Calculated properties

At the PET-OMAD-S (machine-learned potential) level, CaAgAs in P6_3mc shows a formation energy of -0.76 eV per atom.
At the HSE06+D3(BJ) level, Nb4S3Se5 in P3m1 (uniaxial ε_[1-100] = +2.4%, ε⊥ = 0) shows a density of states within about 0.4 eV of the Fermi level of 0.612 states/eV per atom, an energy relative to the unstrained cell of 6.512 meV/atom and a uniaxial stress, positive in tension of 4.203 GPa.
According to MACE-MPA-0 (machine-learned potential), Sr2Li3Al4Si in P-4m2 has a shear modulus (Hill average) of 20.12 GPa, a Young's modulus (Hill average) of 51.35 GPa, an elastic constant C11 of 61.60 GPa, an elastic constant C12 of 29.48 GPa, an elastic constant C13 of 27.60 GPa and an elastic constant C33 of 52.73 GPa.
At the DFT (LDA) level, V4C3 in C2/m (remark: doubtful: it includes the strain energy of another functional's geometry) shows a formation energy of -0.52 eV per atom.
According to DFT-PBEsol, SrPbF6 in P312 has a bulk modulus of 19 GPa.
At the MACE-MPA-0 (machine-learned potential) level, CuAl5O8 in F-43m shows a volume of 9.6 Å³ per atom.
At the DFT-r2SCAN level, NiPdCu8In2 in Immm shows a calculated band gap of 0.00 eV.
According to optB88-vdW, Al3BN2P2 in P-4m2 (+2.4% (001) biaxial strain) has a calculated smallest direct gap of 0.855 eV.
At the TASK level, FeGa2O4 in P-3m1 shows a net magnetic moment of 0.60 μB per atom.
According to DFT-PBEsol, Ga4Al3N4As3 in R3m has a formation energy of -0.27 eV per atom.
At the DFT (LDA) level, VFeSb in P63/mmc shows a calculated band gap of 0.00 eV.
According to GW (G0W0@PBEsol), hcp Al in P6_3/mmc has a mean Fermi velocity of 14.71 10⁵ m/s.
Experimentally, SbSBr (Pnma) has a volume of 26.18 Å³/atom (diffraction). At the DFT (LDA) level, SbSBr in C2/m shows a volume of 25.2 Å³ per atom.
At the DFT (LDA) level, Li2CdSnTe2Se2 in Fmm2 shows a formation energy of -0.61 eV per atom.
According to DFT-r2SCAN, Fr2WOCl5 in I4mm (+3% (001) biaxial strain) has a lattice constant a of 7.466 Å, a lattice constant c of 10.49 Å, a density of 4.678 g/cm³, a mean distance to the nearest neighbour of 2.557 Å and a strain normal to the (001) plane of -2.713 %.
At the DFT-r2SCAN level, SrLa2 in I4/mmm shows a volume of 42.5 Å³ per atom.
At the DFT-PBEsol level, MgHfCoGa in F-43m shows a bulk modulus of 122 GPa.
At the DFT-r2SCAN level, YLuInF7 in Amm2 shows a formation energy of -3.87 eV per atom.
At the DFT-HSE06 level, RbNaAsH in P3m1 shows a calculated smallest direct gap of 1.746 eV.
According to DFT-PBEsol, Li10N3Br in P-6m2 (+1% (0001) biaxial strain) has an energy relative to the unstrained cell of 0.640 meV/atom and a mean in-plane stress, positive in tension of 1.167 GPa.
At the HSE12s level, Sc2HfIr2 in P-3m1 (+0.75% [11-20] uniaxial strain) shows a density of states within about 0.2 eV of the Fermi level of 0.543 states/eV per atom, an energy relative to the unstrained cell of 0.524 meV/atom and a uniaxial stress, positive in tension of 0.978 GPa.
According to DFT-PBEsol, W2CSi in Pmc2_1 (lattice parameters set to Ti2CSi values) has a density of states within about 0.2 eV of the Fermi level of 0.534 states/eV per atom.
According to DFT-r2SCAN, TaNbAsP in Pmm2 (-2% biaxial strain in the (001) plane) has a density of states within about 0.2 eV of the Fermi level of 0.121 states/eV per atom, an energy relative to the unstrained cell of 15.89 meV/atom and a mean in-plane stress, positive in tension of -7.608 GPa.
According to DFT (LDA), NaLiSO4 in I-4 (remark: without LO-TO splitting) has a highest zone-center phonon frequency of 1103 cm⁻¹.